r2SCAN+rVV10, averaged at 300 K predicts that tetragonal silicon(IV) selenide in I4̄2d has a direction-averaged hole mass of 1.08 mₑ.

DFT (r2SCAN) gives hexagonal Sb2Te in P-3m1 a LSPR quality factor −ε′/ε″ (λ = 300 nm) of 1.12, an optical reflectance for 300 nm light of 64 %, a light transmittance τv of a layer of thickness 10 nm under daylight illumination of 9 % and a reflectance difference between polarizations at 300 nm of 2 points.

r2SCAN+rVV10 predicts that monoclinic barium metavanadate in C2/m has a static k value of 28. Measurements on BaV2O6 (C222) find a static permittivity of 11.78 (polycrystal, microwave Hakki-Coleman resonator).

HSE06+D3 gives orthorhombic BaSbO₂Cl in Cmcm a theoretical VBM–CBM gap of 4.0 eV.

DFT (r2SCAN) gives iron pyrite (ferrous disulfide) a volumetric mass density of 5.05 g cm⁻³, a formation energy ΔEcp relative to the most competing phases of 11 meV atom⁻¹ and a cohesive energy of 4.03 eV per atom. In experiments on it, the density is 5 g/cm³ (pyrite) and the cohesive energy is 1152.1 kJ/mol (standard enthalpy of atomisation at 298 K).

DFT (r2SCAN) predicts that monoclinic FeRuP₄ in P2₁/c has a formation energy from the elements of -0.5 eV per atom.

PBEsol with the coupling to phonons predicts that MoAlSi in Fdd2 has an electronic specific heat coefficient γ of 5.45 mJ/(mol K²).

DFT (r2SCAN) gives hexagonal CaZnNCl in P6₃mc a formation energy from the elements of -1.2 eV per atom.

DFT (r2SCAN) gives orthorhombic Ho₂TiO₅ a volumetric mass density of 7.23 g cm⁻³ and a formation energy ΔEcp relative to the most competing phases of -17 meV atom⁻¹.

linear response in r2SCAN gives tetragonal Li₂Ca₃C₄ in I4/mmm a λ of 0.55.

DFT-PBEsol gives tetragonal HfCuSiAs in P4/nmm a λ × mean-squared phonon energy of 145 meV² and an Allen–Dynes logarithmic average frequency of 22.3 meV.

DFT (r2SCAN) gives monoclinic NbOCl₃·H₂O in P2₁/m a maximum zone-center phonon frequency without the nonanalytic correction of 3619 cm⁻¹, a dominant Raman peak position (700–1400 cm⁻¹ window) of 708 cm⁻¹, a differential Raman cross-section per unit volume of the most intense peak between 700 and 1400 cm⁻¹ of 1812.5 10⁻⁹ per cm and steradian, a total Raman efficiency S_tot in the 700–1400 cm⁻¹ window without LO lines of 1813.1 10⁻⁹ per cm and steradian and a fraction of the full spectrum's integrated Raman intensity due to the strongest line from 700 to 1400 cm⁻¹ of 57 %.

hybrid DFT (HSE06) predicts that rock-salt KCl in Fm-3m has a theoretical minimum direct band gap of 6.41 eV and a volumetric mass density of 1.94 g cm⁻³. As measured, it has a band gap of 8.7 eV (single crystal, direct) and a density of 1.99 g/cm³ (sylvine, cubic).

vdW-DF3-opt2 predicts that Ta2PdS6 in C2/m has a theoretical VBM–CBM gap of 0.0 eV. When Ta2PdS6 (C2/m) is measured, the band gap is 0.82 eV (nanostructure, 3 layers).

the Bethe-Salpeter equation (on r2SCAN's bands, from G0W0's gap) predicts that kieserite (MgSO₄·H₂O) (gap: G0W0) has a theoretical excitation energy of the lowest bright exciton (using the G0W0 quasiparticle gap) of 9.14 eV.

DFT (r2SCAN) predicts that WIrPt in Pnma has a formation energy from the elements of -0.3 eV per atom.